First-principles data

Calculations on AlAuS2 (space group P2/c) with PET-OMat-S+D3(BJ) (machine-learned potential) yield a formation energy per atom of -0.77 eV per atom.

Calculations on Au5GeSb (space group P4/mmm) with r2SCAN yield an average DOS within approximately ±0.2 eV of the Fermi level of 0.246 states/eV per atom.

Calculations on AsIn3PSb (space group P3m1) with PET-MAD-S 1.6 (machine-learned potential) (remark: without LO-TO splitting) yield a maximum zone-center phonon frequency (no LO-TO splitting) of 313 cm^-1.

With TM, we obtain for Cd4S3Se2Zn (space group R3m) a calculated E_g^dir of 0.917 eV.

Calculations on Sc2Ru2Al (space group Immm) (on the lattice of Sc2Co2Al) with PBEsol yield an average DOS within approximately ±0.2 eV of the Fermi level of 0.777 states/eV per atom.

Calculations on Au3P2 (space group P-4m2) with BEEF-vdW yield a formation energy per atom of 0.32 eV per atom.

With vdW-DF-cx, we obtain for CScSnZr (space group P-3m1) an average DOS within approximately ±0.2 eV of the Fermi level of 0.449 states/eV per atom.

With r²SCAN+rVV10, we obtain for HfTe2 (space group P63mc) (biaxially strained by -2% in the (0001) plane) a lowest optical-branch frequency at the BZ center (negative for an imaginary mode) of 16.50 cm^-1.

Calculations on Ag2GeHgS2Te2 (space group C2) with PBEsol yield a V/N of 26.3 A^3/atom.

Calculations on BaS2 (space group I4/mcm) (biaxially strained by +1% in the (001) plane) with DD-r²SCANH yield a calculated VBM–CBM gap of 2.97 eV. As measured, BaS2 (C2/c) has a band gap of 2.72 eV (nanostructure, diffuse reflectance).

With vdW-DF-C09, we obtain for S4VZr (space group P2/m) an average DOS within approximately ±0.2 eV of the Fermi level of 0.528 states/eV per atom, a spin polarization near E_F of 72.51 % and a maximum spin magnetic moment on a single atom of 1.001 μB.

With r²SCAN+D4, we obtain for BaCa2ZnO4 (space group Cmmm) (remark: doubtful: it includes the strain energy of another functional's geometry) a mixing enthalpy with respect to Cmmm Ca3ZnO4 and Cmmm Ba3ZnO4 of 49.06 meV atom⁻¹.

Calculations on Ir3Ge (space group I4/mcm) with PBEsol yield a formation energy per atom of -0.11 eV per atom.

Calculations on MgY2Zn (space group Fm-3m) with MACE-MPA-0 (machine-learned potential) yield a polycrystalline longitudinal elastic wave velocity v_l of 4.263 km/s, a speed of sound (shear waves, polycrystal) of 2.471 km/s and a Θ_D (elastic) of 279.0 K.

Calculations on Cl4KO2RbRu (space group I-4m2) with r²SCAN+D3(BJ) yield a formation energy per atom of -1.46 eV per atom.

With Stillinger-Weber (force field), we obtain for Hg3SeTe3Zn (space group Pmm2) a V/N of 30.9 A^3/atom.